Task: estimate the r2SCAN result for CaMgSb (space group I4/mmm).
Answer: lattice constant a 4.462 Å, lattice constant c 16.14 Å, density 3.849 g/cm³, mean distance to the nearest neighbour 3.124 Å, shortest distance from Sb to its first shell of neighbours 3.082 Å and longest distance from Sb to its first shell of neighbours 3.234 Å

Task: estimate the MACE-MPA-0 (machine-learned potential) result for vacancy-ordered double perovskite potassium hexabromoosmate (-1% [111] uniaxial strain).
Answer: volume 33.5 Å³/atom
Experiment gives unstrained K2OsBr6 (Fm-3m) a volume of 30.35 Å³/atom (diffraction).

Q: What does MACE-MPA-0 (machine-learned potential) give for MgZrIrCo (space group P4̄3m)?
A: The bulk modulus is 127 GPa.

Task: estimate the r2SCAN result for Sn₂GeSe₃ (space group C2/m) (C2/m atomic arrangement).
Answer: formation energy -0.31 eV/atom